Computed values

rock-salt ScN [Fm-3m], -3% biaxial strain in the (001) plane by PBEsol => mass density 4.580 g/cc, mean nearest-neighbour distance 2.169 Å, shortest Sc–X distance (X in the first shell) 2.169 Å, maximum first-shell Sc–neighbour separation r_max 2.272 Å, out-of-plane strain normal to (001) 1.581 % [measured: unstrained ScN (Fm-3m): density 4.2 g/cm³]
C14 HfOs₂, +0.75% strain applied along the [112̄0] axis by r²SCAN => D(E) averaged from about 0.4 eV below to about 0.4 eV above EF 0.833 states/eV per atom, strain-induced change in total energy 0.934 meV/atom, applied uniaxial stress (σ > 0 for tension) 2.333 GPa
NbMo₂ReS₈, 2D slab by GFN1-xTB (tight binding) => average electron effective mass 0.87 mₑ
ordered Ge₁.₅Si₁.₅N₄ [No. 146] by PBE => a-axis lattice constant 9.473 Å, lattice parameter c 5.817 Å, mass density 4.564 g/cc, mean nearest-neighbour distance 1.781 Å
NaLiBa2As2 [P-62m], +3% biaxial strain in the (10-10) plane by PBE => direction-averaged hole mass mh (harmonic mean) 0.268 mₑ, strain-induced change in total energy 8.854 meV/atom, average in-plane normal stress (+ tensile, − compressive) 1.585 GPa
ordered In₀.₅Ga₀.₅N [No. 166] by PBEsol => mean atomic volume 11.0 Å^3/atom
NbIr [No. 51] by PBEsol => calculated E_gap 0.00 eV [measured: NbIr (phase not stated): band gap 0 eV (a metal, no gap)]
CaZnO₂ [No. 156] by rigid-ion Morse (force field) => arithmetic mean of the Voigt and Reuss shear moduli 10.27 GPa, Young's modulus E in the Hill approximation 29.69 GPa, elastic stiffness coefficient c11 106.3 GPa, elastic stiffness coefficient c12 70.95 GPa, elastic stiffness coefficient c13 82.47 GPa, elastic stiffness coefficient c33 173.7 GPa
ZrS₂ [No. 225] by rSCAN (remark: doubtful: it includes the strain energy of another functional's geometry) => energy relative to the P42/nmc phase 64.79 meV/atom
Ti₃MoSi₈ [No. 21], under biaxial strain of -1% in the (001) plane by PBEsol => D(E) averaged from about 0.4 eV below to about 0.4 eV above EF 0.323 states/eV per atom, strain-induced change in total energy 3.430 meV/atom, average in-plane normal stress (+ tensile, − compressive) -3.835 GPa
Sc₄Ga₃AlN₈ [No. 156] by PBEsol => mean atomic volume 12.6 Å^3/atom
Ga₆P₅As [No. 156] by HSE06@PBE => calculated direct gap Eg,dir 2.094 eV
RuSi₂ [No. 225] by AM05 => min. optical phonon freq. at Γ (imag. as negative) 274.2 1/cm
Zr₂CH [No. 166] by rVV10 => D(E) averaged from about 0.2 eV below to about 0.2 eV above EF 0.532 states/eV per atom, avg. Fermi velocity vF 3.997 10⁵ m/s
WS₂, 2D slab by r²SCAN => calculated direct gap Eg,dir 1.922 eV
BiI₃ [No. 162] by PBE+D3(BJ) => elastic stiffness coefficient c33 16.68 GPa, elastic stiffness coefficient c44 4.41 GPa, Poisson's ratio (Voigt–Reuss–Hill average) 0.265
Ba₂SrTi₃O₉ [No. 99], under biaxial strain of -2.4% in the (001) plane by PBEsol => calculated direct gap Eg,dir 2.514 eV
PtPdNi₂Ge₄ [No. 6], -1.5% strain applied along the [010] axis by PBEsol => a-axis lattice constant 5.509 Å, unit-cell parameter b 3.501 Å, lattice parameter c 6.038 Å, mass density 10.12 g/cc, mean nearest-neighbour distance 2.387 Å, shortest Pt–X distance (X in the first shell) 2.490 Å
high-temperature clinoenstatite (MgSiO₃) by MACE-MPA-0 (machine-learned potential) => mean atomic volume 11.2 Å^3/atom [measured: MgSiO3 (Pbca): volume 10.40 Å³/atom (diffraction)]
MnS₂ [No. 227] by PBEsol => mean atomic volume 17.2 Å^3/atom [measured: MnS2 (Pa-3): volume 18.76 Å³/atom (diffraction)]
zinc-blende Si₀.₅Sn₀.₅ by LDA => energy relative to the I4̄m2 phase -128.2 meV/atom
SnGeSi₂O₈ [No. 44], under biaxial strain of +1% in the (010) plane by r²SCAN => direction-averaged hole mass mh (harmonic mean) 1.359 mₑ
wurtzite MnSe by PET-OMat-S (machine-learned potential) (remark: not the ground state) => elastic stiffness coefficient c44 15.38 GPa, Poisson's ratio (Voigt–Reuss–Hill average) 0.341, longitudinal wave speed cL in a polycrystal 4.032 km/s, speed of sound (shear waves, polycrystal) 1.978 km/s, Debye temperature ΘD from the average sound velocity 222.8 K [measured: MnSe (cubic, Fm-3m): Debye temperature 360 K]
ordered In₀.₅Ga₀.₅S [No. 187], -1.5% strain applied along the [11̄00] axis by PBE+D3(BJ) => mean atomic volume 23.7 Å^3/atom